First-principles data

Calculations on Y2AgCd (P4/mmm) (+3.6% biaxial strain in the (001) plane) with r²SCAN yield a unit-cell parameter a of 3.794 Å, a c of 7.170 Å, a D_calc of 6.404 g/cm³, a mean nearest-neighbour distance of 3.210 Å, a minimum distance from Cd to its nearest neighbors of 3.260 Å and a first-shell Cd bond distance (max.) of 3.794 Å.

With r²SCAN, we obtain for Na2CaSe2 (P-3m1, No. 164) a heat of formation of -1.65 eV/atom.

Calculations on Hg2Zn3MgS6 (P1, No. 1) with r²SCAN+SOC (remark: doubtful: it includes the strain energy of another functional's geometry) yield a heat of formation of -0.85 eV/atom.

With vdW-DF-cx, we obtain for hexagonal Sb2Te (P-3m1, No. 164) (+3% shear deformation between [11-20] and [1-100]) a calculated band-gap energy of 0.00 eV.

With r²SCAN-L, we obtain for Ni2Te (Cmcm) a N(E) within ~0.2 eV of EF of 1.230 states/eV per atom.

Calculations on K2S3 (potassium trisulfide) (Cmc2_1, No. 36) (+2.4% axial strain in the [100] direction) with SevenNet-0+D3(BJ) (machine-learned potential) yield an average volume per atom of 25.9 A^3/atom. In the lab, unstrained K2S3 (Cmc21) shows a volume of 27.08 Å³/atom (diffraction).

Calculations on Y2S3 (yttrium sulfide) (P2_1/m, No. 11) (keeping the Bi2S3 lattice) with DD-r²SCANH yield a calculated direct gap Eg,dir of 3.520 eV. When unstrained Y2S3 (monoclinic, P21/m) is measured, the band gap is 2.58 eV.

With GGA-PBEsol, we obtain for Al9CoRuMo (R3, No. 146) an average volume per atom of 14.4 A^3/atom.

With PBE0, we obtain for BeSe2 (Pnnm, No. 58) (at 2 GPa) a calculated band-gap energy of 1.76 eV.

With Stillinger-Weber (force field), we obtain for Hg2Cd3STe4 (R3m, No. 160) a bulk modulus B of 46 GPa.

With GGA-PBEsol, we obtain for MoP2 (Cmc21) (at 12 GPa) a N(E) within ~0.2 eV of EF of 0.154 states/eV per atom.

Calculations on Sb2Se2Te (R-3m, No. 166) (ε = +2% along [0001], all other strain components zero) with TASK yield a calculated direct gap Eg,dir of 1.109 eV.

Calculations on AlGa3In2As6 (P2, No. 3) with r²SCAN yield a calculated band-gap energy of 0.75 eV.

Calculations on C6Cl4S6Ru2 (C2/m, No. 12) (at 2 GPa) with r²SCAN+rVV10 yield a unit-cell parameter a of 12.45 Å, a b of 8.027 Å, a c of 8.452 Å, a D_calc of 2.434 g/cm³ and a mean nearest-neighbour distance of 1.765 Å.

With HSE12s, we obtain for FeCaSb2O6 (R3, No. 146) a largest local spin magnetic moment μ_spin of 3.716 Bohr magnetons.

With GGA-PBEsol, we obtain for Ti4Co2AgIn4 (P2/m) (-1.2% biaxial strain in the (001) plane) an elastic strain energy of 3.136 meV per atom and an avg. in-plane stress (+ = tension) of -2.379 GPa.

With GGA-PBEsol, we obtain for Cu7Fe (I4/mmm, No. 139) a D_calc of 9.138 g/cm³, a mean nearest-neighbour distance of 2.517 Å, a unit-cell parameter a of 3.585 Å, a c of 14.16 Å and a ⟨dNN⟩ (Cu site, 12-fold coordination) of 2.524 Å.

With GGA-PBEsol, we obtain for In2NiAg (P3m1, No. 156) (remark: doubtful) an average electron speed at the Fermi level of 5.604 10⁵ m/s.

With GGA-PBEsol, we obtain for MgCd3S3Se (Amm2, No. 38) an average volume per atom of 25.1 A^3/atom.

With MACE-MPA-0 (machine-learned potential), we obtain for Sr4Al5La (P4/mmm) a heat of formation of -0.14 eV/atom.

With revTPSS, we obtain for C6H6N2OTe2 (P2_1, No. 4) a mh* (harmonic average over directions) of 1.771 m₀.

With HSE, we obtain for Mo4W2Ta3 (P-3m1, No. 164) a calculated band-gap energy of 0.00 eV.

Calculations on AlB4N5 (I-4m2, No. 119) ((100)-plane biaxial strain: -1.5%) with GGA-PBEsol yield a calculated direct gap Eg,dir of 3.323 eV.

With HSE06+D3, we obtain for AgGaP2Se6 (P-31c) a unit-cell parameter a of 6.373 Å, a c of 13.62 Å, a D_calc of 4.944 g/cm³, a mean nearest-neighbour distance of 2.300 Å, a minimum distance from Se to its nearest neighbors of 2.190 Å and a first-shell Se bond distance (max.) of 2.190 Å. Experimentally, it has a = 6.375, c = 13.32 Å (diffraction). Experimentally, AgGaP2Se6 (β, trigonal) has a density of 5.05 g/cm³ (calculated from lattice parameters, X-ray density).

With SevenNet-l3i5 (machine-learned potential), we obtain for RbLi2BrCl2 (Immm) a heat of formation of -1.82 eV/atom.

Calculations on FeRhCaGe2 (I-4m2, No. 119) with r²SCAN (remark: doubtful) yield a heat of formation of -0.54 eV/atom.

Calculations on AuCN (gold(I) cyanide) (P6mm, No. 183) with LDA yield a calculated direct gap Eg,dir of 3.285 eV.

With PBE0-1/3, we obtain for Zn3Se2Te (I-4m2, No. 119) (+3% axial strain in the [100] direction) an optical absorption threshold at 10 per micron of 4.263 eV, a spectral reflectance at 589 nm of 18.07 %, a real part of the complex refractive index at 589 nm of 2.479, an imaginary part of the refractive index at 589 nm of 0.000, a real part of the complex refractive index at 193 nm of 3.091 and an imaginary part of the refractive index at 193 nm of 1.232.

With rVV10, we obtain for C12H8Br2AuN4 (P-1, No. 2) (at 5 GPa) an average volume per atom of 10.4 A^3/atom.

With optPBE-vdW, we obtain for Ga2CuIr2FeTi2 (I-4, No. 82) a N(E) within ~0.4 eV of EF of 0.403 states/eV per atom.

Calculations on SnSr3Se (Pm-3m, No. 221) with GAM yield a VRH shear modulus G of 16.81 GPa, a polycrystalline Young's modulus (Hill) of 40.96 GPa, an elastic stiffness coefficient c11 of 59.53 GPa, an elastic stiffness coefficient c12 of 6.62 GPa, an elastic stiffness coefficient c44 of 12.30 GPa and a Poisson's ratio νH in the Hill approximation of 0.219.

With LDA, we obtain for SrBr2 (strontium bromide) (R-3m, No. 166) a mh* (harmonic average over directions) of 0.882 m₀.